PBE gives orthorhombic TiSiO4 [Cmmm] (uniaxially strained by -2.25% along [100]) a longest Ti–X distance (X = first-shell neighbor) of 2.010 angstrom and a mean ε_trans of 0.413 %.
PBEsol gives chalcopyrite CuBSe2 a hole effective mass mh* harmonically averaged over directions of 0.329 m₀.
PBE+D3(BJ) gives trigonal TiReS3Te [P3m1] an average DOS within approximately ±0.2 eV of the Fermi level of 0.812 states/eV per atom.
PBEsol gives Mg2CdCo3O6 [R3] (remark: not the ground state) a V/N of 12.1 Å3/atom.
PBE+U gives trigonal Ag6Cr2MnF18 [P-3m1] a unit-cell parameter a of 9.854 angstrom and a c of 4.796 angstrom.
PBE predicts that monoclinic GeSi2 [Cm] has a V/N of 23.3 Å3/atom.
PBEsol predicts that rhombohedral ordered AgTa0.5Nb0.5O3 [R-3] (+2% strain along the [0001] axis, no transverse cell relaxation) has a mean nearest-neighbour (NN) spacing of 2.075 angstrom, a minimum first-shell distance around Ag of 2.367 angstrom and a longest Ag–X distance (X = first-shell neighbor) of 2.367 angstrom.
GLLB-SC gives alpha-quartz SiO2 (+3% strain along the [0001] axis, no transverse cell relaxation) (remark: doubtful) a hole effective mass mh* harmonically averaged over directions of 4.534 m₀.
PBE predicts that InAlPSb [R3m] (+2% uniaxial strain along [11-20], other dimensions held) (remark: without LO-TO splitting) has an ω_max(Γ) of 393 cm^-1.
PBE gives orthorhombic ordered In0.5Ga0.5P0.5As0.5 [Pmm2] (+0.5% isotropic strain within the (100) plane) a longest P–X distance (X = first-shell neighbor) of 2.581 angstrom and an out-of-plane strain ε⊥ for the (100) orientation of -0.282 %.
SCAN gives orthorhombic LuTaO4 [Cmmm] (remark: doubtful) a hole effective mass mh* harmonically averaged over directions of 1.451 m₀.
LDA predicts that FeCoNi2B2 [Fmm2] has a net magnetization of 0.57 μ_B/atom.
GW (G₀W₀@PBE) gives B20 RuSi (remark: doubtful: the step to a band edge, which was taken from another method's bands, may not hold here) a calculated Eg of 0.33 eV. When it is measured, the band gap is 0.26 eV (electrical transport).
PBEsol gives Hg4TeSe2S [P-42m] a calculated Eg of 0.00 eV.
PBEsol predicts that orthorhombic Ge2N2O [Cmc21] has a longest O–X distance (X = first-shell neighbor) of 1.768 angstrom.
r²SCAN gives zinc-blende BP [F-43m] a hole effective mass mh* harmonically averaged over directions of 0.267 m₀.
r²SCAN gives orthorhombic W3Cr3Ga2 [Pmm2] (fixed V3Cr3Ga2 cell) a calculated Eg of 0.00 eV.
PBE gives FeB-type HfSi an average DOS within approximately ±0.2 eV of the Fermi level of 0.220 states/eV per atom.
rev-vdW-DF2 predicts that trigonal H2NiO2 [P-3m1] (+1.5% biaxial (0001) strain at constant perpendicular cell length) has a mean nearest-neighbour (NN) spacing of 1.202 angstrom, a minimum first-shell distance around Ni of 2.087 angstrom and a longest Ni–X distance (X = first-shell neighbor) of 2.087 angstrom.
PBEsol predicts that orthorhombic AgCuS [Pnma] has a V/N of 17.0 Å3/atom. As measured, AgCuS (Pmc21) has a volume of 17.63 Å³/atom (120 K, diffraction).
MACE-MPA-0 (machine-learned potential) gives monoclinic RuPt2NiSi4 [Pm] a softest optical mode frequency at q = 0 (negative if unstable) of 79.67 cm^-1.
r²SCAN predicts that hexagonal ordered Ta0.75Nb0.25C [P-6m2] has a formation enthalpy of -0.58 eV/atom.
r²SCAN predicts that orthorhombic VW [Cmmm] (-2% isotropic strain within the (001) plane) (remark: doubtful: it includes the strain energy of another functional's geometry) has an elastic strain energy of 23.01 meV atom⁻¹.
PBEsol gives trigonal In6As5N [P31m] a formation enthalpy of -0.12 eV/atom.